| Crystal | Symmetry | Case | Theory | Remark | Result | lab value |
|---|---|---|---|---|---|---|
| tetragonal ordered Ga0.5In0.5N | P4/mmm | - | PBE+SOC | doubtful: the average over energy may be far from the value at the Fermi level itself, and can even change the other way | DOS near EF (about ±0.2 eV) 0.122 states/eV per atom | - |
| monoclinic Cu4Al3 | C2/m | (001) in-plane biaxial strain of -2% | EAM (force field) | - | energy difference ΔE with respect to the unstrained lattice 5.073 meV atom⁻¹; mean in-plane normal stress in the tension-positive convention -3.296 GPa | - |
| monoclinic Sr2CP2Cl2 | C2/m | - | PBE | - | minimum distance from P to its nearest neighbors 1.645 Å; distance from P to its farthest first-shell neighbor 1.645 Å | - |
| cubic ordered Sn0.375Si0.625 | P-43m | - | MACE-MPA-0 (machine-learned potential) | - | volume per atom 26 Å^3/atom | - |
| cubic NdNi3C | Pm-3m | under 4.5 GPa pressure | PBEsol | - | DOS near EF (about ±0.2 eV) 1.856 states/eV per atom; degree of spin polarisation around EF 65.06 %; largest local magnetic moment (spin contribution) 2.883 μB | - |
| B2 ruthenium aluminide | Pm-3m | - | PBE | - | compression modulus 200 GPa | bulk modulus = 208 GPa (polycrystal, experimental column of Table 8) |
| rutile VO2 | P42/mnm | +2% uniaxial strain along [001] | PET-OMat-S (machine-learned potential) | doubtful: it relaxed to a cell whose proportions differ from the given one's by over 8% | energy difference ΔE with respect to the unstrained lattice 3.167 meV atom⁻¹; σ_uniaxial (tensile > 0) 5.103 GPa | - |
| rhombohedral silver cobalt oxide | R-3m | - | r2SCAN | - | volume per atom 11 Å^3/atom | - |